First-principles data

Ca2Ni (I4/mcm)
functional: DFT (PBEsol)
density: 3.102 g/cm³
mean distance to the nearest neighbour: 2.985 Å
lattice constant a: 7.004 Å
lattice constant c: 6.061 Å
mean distance from the Ni site to its 10 nearest neighbours: 2.994 Å

wadsleyite (magnesium orthosilicate) (Imma, #74)
functional: rigid-ion Morse (force field)
lowest optical phonon at the zone centre (negative if imaginary): 196.6 cm⁻¹

ordered Mg0.25Zn0.75F2 (Immm, #71)
functional: r2SCAN+D4
volume: 11.3 Å³/atom

Sc2O2S (P-3m1), -1.5% biaxial strain in the (0001) plane
functional: sX-LDA
calculated band gap: 2.85 eV

Ta2Si (I4/mcm), -1.2% uniaxial strain along [100]
functional: MACE-MPA-0 (machine-learned potential)
lowest optical phonon at the zone centre (negative if imaginary): 90.57 cm⁻¹

stannite-type Cu2GeHgTe4
functional: r2SCAN meta-GGA
remark: without LO-TO splitting
highest zone-center phonon: 222 cm-1

La2P (I41/amd, #141)
functional: GAM
remark: without LO-TO splitting
highest zone-center phonon: 217 cm-1

Ba4MgTe5 (R-3m, #166)
functional: DFT (PBEsol)
lowest optical phonon at the zone centre (negative if imaginary): 33.84 cm⁻¹

S4Se2TeZn7 (Cm, #8)
functional: r2SCAN+D3(BJ)-ATM
electron effective mass: 0.16 m_e

LaNaO4Zr (P4/nmm, #129)
functional: DFT (PBEsol)
remark: without LO-TO splitting
highest zone-center phonon: 771 cm-1

Ca2La2Ru (P4/mmm)
functional: vdW-DF-C09
volume: 33.9 Å³/atom

Hg3Pt2Sr (P6/mmm, #191)
functional: HSE06 hybrid DFT
volume: 22.7 Å³/atom

AlB2-type MgB2 (P6/mmm)
functional: DFT-LDA
volume: 9.2 Å³/atom
experiment: volume = 9.68 Å³/atom (diffraction)

V2CGe (P63/mmc), at 6 GPa
functional: DFT-LDA
volume: 11.0 Å³/atom

ordered Ga0.4Al0.6As (Cm, #8)
functional: GFN1-xTB (tight binding)
shear modulus (Hill average): 28.89 GPa
Young's modulus (Hill average): 75.06 GPa
Poisson's ratio (Hill average): 0.299
Vickers hardness (empirical estimate): 4.362 GPa
longitudinal speed of sound in a polycrystal: 4.802 km/s
transverse speed of sound in a polycrystal: 2.570 km/s

Hg3PbS5Zn (R3m, #160)
functional: HSE06 hybrid DFT
calculated smallest direct gap: 0.947 eV
hole mass (harmonic mean over directions): 0.320 m_e